Computed values

Q: What does the study of doping limits (r²SCAN+rVV10, against HSE06's band edges) give for InTe in P63/mmc?
A: The p-type Fermi level limit above Ev is -0.62 eV.

Q: What does r²SCAN give for SnTi2O6 in P4_2/mnm?
A: The EST(h⁺) is 0.19 eV and the separation between the STH level and the top of the valence band is 1.18 eV.

Experimentally, Sn2TiO4 (P42/mbc) has a band gap of 1.5 eV (powder, surface photovoltage spectroscopy) and an optical gap of 1.5 eV (roughly, the onset of the photovoltage, at an unstated temperature, by surface photovoltage spectroscopy, on a powder).
Task: estimate the HSEsol result for Sn2TiO4 in P4_2/mbc.
Answer: theoretical Eg (direct) 1.92 eV, theoretical Eg (with SOC) 1.88 eV, ρ 5.56 g/cm3 and formation energy ΔEcp relative to the most competing phases 45 meV per atom

Q: What does r²SCAN give for a (10-10)-oriented surface of strontium tantalum gallium silicate in P321?
A: The IP is 6.14 eV.

Q: What does r²SCAN give for a (001)-oriented surface of Cs3IO5 in P4/nmm?
A: The surface energy σ is 0.33 J/m².

Task: estimate the r²SCAN result for VTa in Cmmm.
Answer: total magnetic moment per atom 0.00 Bohr magnetons per atom

Q: What does r²SCAN give for CuIrNd2 in P2_1/m?
A: The formation energy from the elements is -0.54 eV/atom.

As measured, SnSe (orthorhombic, distorted NaCl, Pnma) has a hole mass of 0.15 m_e.
Task: estimate the r²SCAN result for beta-tin(II) selenide.
Answer: abs(Ec↑ − Ec↓) 0.00 eV, CB to CB+1 separation ΔE at the CBM k-point 3.27 eV, minimum splitting between the top two valence bands near the VBM 0.98 eV, lowest hole effective mass in any crystal direction 0.07 m₀, largest principal effective mass of holes 0.47 m₀ and energy separation between the VBM and the opposite-spin valence band edge 0.00 eV

Task: estimate the r²SCAN result for a (001)-oriented surface of Ir5Mn in C2/m.
Answer: surface energy σ 2.32 J/m²

Q: What does r²SCANh give for CdMg26Se27 in Fm-3m?
A: The total magnetic moment per atom is 0.00 Bohr magnetons per atom.

Task: estimate the r²SCAN result for Sr6UO8 in Fm-3m.
Answer: average volume per atom 18.0 Å³ per atom

Task: estimate the HSE06+D3 result for ZnPSeS2 in C2/m.
Answer: formation energy from the elements -0.48 eV/atom

Q: What does r²SCAN give for a (023)-oriented surface of Pd5Si in C2/m?
A: The E_vac − EF is 4.95 eV.

Task: estimate the band alignment in G0W0 (on r²SCAN's bands) result for a (100)-oriented surface of CdBiCsTe3 in Cmcm (atoms: as cut) (remark: a learned potential puts a cut that couldn't be used 0.05 J/m² lower).
Answer: E_vac − E_VBM at the G0W0 level 5.71 eV and G0W0 electron affinity 4.19 eV

Task: estimate the r²SCANh result for PbHo5Te5 in C2/m (remark: 4f levels left out).
Answer: theoretical bandgap 0.00 eV

Task: estimate the r²SCAN+D4 result for příbramite (copper antimony diselenide).
Answer: bulk modulus K 47 GPa

Q: What does r²SCAN give for interstitial Cu in Sc3MoN4 in P2/c (remark: may include the filling of a band)?
A: The single-atom copper binding energy in the host is -5.87 eV.

Q: What does r²SCAN give for the (0001) surface of HfCl in R-3m?
A: The r²SCAN adsorption energy of OOH is 5.191 eV.

Q: What does r²SCAN give for BaEuF5 in C2/c?
A: The formation energy from the elements is -4.10 eV/atom.

Q: What does HSE give for ordered GeTe0.5Se0.5 in R-3m?
A: The formation energy from the elements is -0.08 eV/atom.

Q: What does r²SCAN give for InCdAgS3 in P2_1?
A: The modulus of rigidity (G) is 16 GPa and the Young's modulus of elasticity is 43 GPa.

Q: What does HSE give for SbC2N2H5F6 in P21/c?
A: The theoretical Eg (direct) is 7.03 eV.

Q: What does the study of a defect (r²SCAN, against HSE06's band edges) give for In-site vanadium in indium(II) sulfide in Pnnm?
A: The mid-gap defect formation energy in the most favourable chemical-potential limit is 1.71 eV.

Task: estimate the DD-RSH-CAM with spin-orbit coupling result for MgBaO2 in R-3m.
Answer: theoretical minimum direct energy gap less the fundamental gap with the dielectric-dependent range-separated hybrid DD-RSH-CAM 0.41 eV

Task: estimate the r²SCAN result for the (11-26) surface of HgCd4Te5 in R3m (remark: perhaps lowered by a distortion).
Answer: surface energy σ 0.36 J/m²

Q: What does r²SCAN give for a (100)-oriented surface of CoZrHfAs in P2_1/m?
A: The E_vac − EF is 4.15 eV.

Q: What does r²SCAN give for a (210)-oriented surface of Ga5Mn2 in P4/mbm?
A: The E_vac − EF is 4.40 eV.

Q: What does r²SCAN give for CuPd5Se8 in C2/m (slab: large) (remark: +3.97 eV on another face)?
A: The r²SCAN adsorption energy of OOH is 4.43 eV.

Q: What does r²SCAN+rVV10 give for half-Heusler NiScSb?
A: The ρ is 6.74 g/cm3, the formation energy ΔEcp relative to the most competing phases is -240 meV per atom and the energy of cohesion is 4.97 eV/atom.

Task: estimate the r²SCAN result for Cs2CaH4 in I4/mmm.
Answer: total magnetic moment per atom 0.00 Bohr magnetons per atom

In the lab, TiO2 (Pbcn) shows a density of 4.33 g/cm³ (columbite TiO2-II). In the lab, TiO2 (anatase, I41/amd) shows a smallest direct gap of 3.98 eV (experiment quoted from earlier work).
Task: estimate the HSE result for titanium(IV) oxide-II in Pbcn.
Answer: theoretical Eg (direct) 4.30 eV, ρ 4.37 g/cm3 and formation energy ΔEcp relative to the most competing phases 29 meV per atom

Task: estimate the r²SCAN result for a (11-23)-oriented surface of AlOs3Hf2 in R-3m.
Answer: E_vac − EF 4.39 eV